We ran PBEsol+U on orthorhombic tantalum niobium oxide TaNbO₅ (Pmc2₁) and found that its volume is 17 Å³/atom. We ran DFT (PBEsol) on SrCa2F6 (I4/mmm) (+3% uniaxial strain along [100]) and found that its volume is 14 Å³/atom. When orthorhombic SrSnO₃ (strontium stannate) (Imma) is calculated with PET-OMat-S (machine-learned potential), the volume is 14 Å³/atom. In the lab, SrSnO3 (Pnma) shows a volume of 13.13 Å³/atom (diffraction). When tetragonal zirconium titanium nitride ZrTi₂N₃ (I4/mmm) is calculated with PET-MAD-S 1.6 (machine-learned potential), the volume is 11 Å³/atom. When rhombohedral F₂INa (R3̄m) is calculated with PBE+SOC, the volume is 24 Å³/atom. We ran DFT (r2SCAN) on monoclinic C₃Hf₈N₃ (Cm) (Cm order with 50% unlike pairs) and found that its volume is 14 Å³/atom. When cubic sodium strontium osmium sulfide NaSr₂OsS₆ (Fm3̄m) (at 6 GPa) is calculated with DFT (PBEsol), the volume is 20 Å³/atom. We ran PBEsol+D3(BJ) on cubic H₆LiNaSi (F4̄3m) (-0.5% uniaxial strain along [111]) and found that its volume is 9 Å³/atom. We ran DFT (PBEsol) on monoclinic indium gallium aluminum arsenide InGaAlAs₃ (Cm) and found that its volume is 24 Å³/atom. When MnP-type palladium monogermanide (Pnma) is calculated with DFT (PBEsol), the volume is 16 Å³/atom. In the lab, PdGe (Pnma) shows a volume of 15.75 Å³/atom (diffraction). When hexagonal indium gallium arsenide InGaAs₂ (P6₃mc) (at 2 GPa) is calculated with DFT (PBEsol), the volume is 23 Å³/atom. We ran DFT (PBEsol) on tetragonal Fe-Pt-Ni compound Fe₂PtNi₅ (P4/mmm) and found that its volume is 11 Å³/atom. We ran MEAM (force field) on Co3Cu (P-3m1) (-1.5% biaxial strain in the (11-20) plane) and found that its volume is 11 Å³/atom. When Si3CO8 (C2/m) is calculated with MACE-MPA-0+D3(BJ) (machine-learned potential), the volume is 8 Å³/atom. When orthorhombic Au-Al compound AuAl (Cmmm) is calculated with DFT-LDA, the volume is 16 Å³/atom. When monoclinic Cu-Ni-Sn compound Cu₂Ni₃Sn₂ (Cm) (-1.2% biaxial strain in the (100) plane) is calculated with DFT (PBE), the volume is 15 Å³/atom. When trigonal PtS₂ (platinum disulfide) (P3̄m1) is calculated with DFT-LDA, the volume is 17 Å³/atom. In experiments on it, the volume is 18.26 Å³/atom (diffraction). We ran PET-MAD-S 1.6 (machine-learned potential) on orthorhombic tantalum arsenide Ta₃As₅ (Pmmm) (at 8 GPa) and found that its volume is 16 Å³/atom. When SiSn (I-4m2) is calculated with PET-OMAD-S (machine-learned potential), the volume is 21 Å³/atom. When Ni2GeSi (P21) (+1% biaxial strain in the (001) plane) is calculated with PET-OMat-S (machine-learned potential), the volume is 12 Å³/atom. When tetragonal cadmium zinc sulfide CdZnS₂ (P4̄m2) (at 3 GPa) is calculated with PET-OMAD-S (machine-learned potential), the volume is 21 Å³/atom. When monoclinic Ge₃Si₂Sn₃ (Cm) is calculated with vdW-DF2, the volume is 32 Å³/atom. When rhombohedral scandium aluminum oxide Sc₃AlO₆ (R3) is calculated with RPBE, the volume is 11 Å³/atom. We ran DFT (PBE) on HfTi3O8 (P-4m2) and found that its volume is 10 Å³/atom. We ran PET-OMAD-S (machine-learned potential) on tetragonal Nb-Mo-Ru compound NbMoRu₂ (P4/mmm) and found that its volume is 15 Å³/atom. When orthorhombic potassium niobate (+1% biaxial strain in the (100) plane) is calculated with PET-OMat-S (machine-learned potential), the volume is 14 Å³/atom. When unstrained KNbO3 (Amm2) is measured, the volume is 12.94 Å³/atom (diffraction). We ran PET-OMat-S+D3(BJ) (machine-learned potential) on trigonal indium gallium aluminum nitride InGa₂Al₃N₆ (P3m1) (-0.8% biaxial strain in the (10-10) plane) and found that its volume is 11 Å³/atom. We ran DFT (PBE) on trigonal manganese cobalt gallium germanide Mn₃Co₆Ga₂Ge (P3̄m1) (-1.5% uniaxial strain along [11-20]) and found that its volume is 12 Å³/atom. When orthorhombic Cu-In-Sn compound Cu₂In₃Sn (Amm2) (at 1.5 GPa) is calculated with DFT (PBEsol), the volume is 20 Å³/atom. We ran DFT (PBEsol) on tetragonal ThOSe (thorium oxyselenide) (P4/nmm) and found that its volume is 19 Å³/atom. When ThOSe (P4/nmm) is measured, the volume is 19.10 Å³/atom (diffraction). We ran PBE+D3(BJ) on ZnSiN2 (R3m) (at 15 GPa) and found that its volume is 10 Å³/atom. We ran GFN1-xTB (tight binding) on monoclinic AsIn₄P₂Sb (Cm) and found that its volume is 29 Å³/atom.